crystal	space group	case	measured	functional	remark	result
MgYSn2	I4/mmm	-	-	PBEsol	-	directionally averaged resistivity–mean free path product 13.77 10⁻¹⁶ Ω m²; (ρλ)_ab 14.14 10⁻¹⁶ Ω m²; ρλ product along [001] 13.09 10⁻¹⁶ Ω m²; isotropic Poisson ratio (VRH) 0.260; longitudinal wave velocity of the polycrystalline aggregate 4.189 km/s; transverse sound velocity v_t of the polycrystalline aggregate 2.385 km/s
Li2BeGeSe4	I-4	on the lattice of Li2BeSiSe4	-	r2SCAN	-	static dielectric constant κ 7.8
ordered GeS1.25Te0.75	P3m1	-	-	rVV10	-	density of electronic states g(E) within roughly 0.4 eV on either side of the Fermi level 0.405 states/eV per atom
ordered Mg0.5Cd0.5Te0.25S0.75	Pm	-	-	PET-MAD-S 1.6 (machine-learned potential)	-	E_form -1.04 eV per atom
ordered Cd0.8Hg0.2S	I-4m2	-	-	r2SCAN	-	mean atomic volume 25.5 A^3/atom
MgS	F-43m	-	MgS (Fm-3m): volume 17.61 Å³/atom (diffraction)	PET-MAD-S 1.6 (machine-learned potential)	-	mean atomic volume 22.7 A^3/atom
NbFe4	I4/mmm	-	-	PBEsol	-	bulk modulus K 210 GPa
InSbSSe2	P3m1	+4.5% shear strain between [11-20] and [1-100]	-	DD-RSH-CAM	-	calculated minimum vertical band gap 0.925 eV
Ba2CaTaS6	C2/m	-	-	r2SCAN	-	calculated band gap 0.00 eV
Mg3ZnSTe3	R3m	-	-	PBEsol	-	mean atomic volume 29.0 A^3/atom
K6O2Te	P-31m	-	-	PBEsol	doubtful	average high-frequency dielectric constant 3.472; direction-averaged n(0) 1.863
Cu2GeSe3	Cmc21	-	Cu2GeSe3 (Imm2): Debye temperature 168 K	PBEsol	-	elastic Debye temperature θ_D 265.9 K